First-principles data

| formula | space group | theory | ΔHf [eV per atom] | experimental value |
|---|---|---|---|---|
| Ba2MnTe3 | Pnma, orthorhombic | SCAN | -1.5 | - |
| monoclinic Gd2O3 | - | r²SCAN | -3.7 | formation enthalpy -1819.6 kJ/mol, or -3.7718 eV/atom (monoclinic, 298 K) |
| Zr3InN | Cmcm | r²SCAN | -1.1 | - |
| Hg2CdZnS4 | I-42m, tetragonal | HSEsol | -0.6 | - |
| CuGeAsSe | R3m, rhombohedral | HSE | -0.2 | - |
| HfO | Fm-3m, cubic | r²SCAN | -2.1 | - |
| Mg2Sn3O8 | P6_3mc, hexagonal | r2SCAN+rVV10 | -2.2 | - |
| V9Mo | Cmmm, orthorhombic | r²SCAN | 0.0 | - |
| Ti2TaSn | Cmcm, orthorhombic | r²SCAN | -0.3 | - |
| Sc4C3 | I-43d, cubic | HSE06+D3 | -0.7 | - |
| Cs2Mo3O10 | C2/c | HSE | -2.1 | formation enthalpy -3075 kJ/mol (monoclinic, powder, 298.15 K, solution calorimetry) |
| FeRu16Si15 | Fm-3m | r²SCAN | -0.6 | - |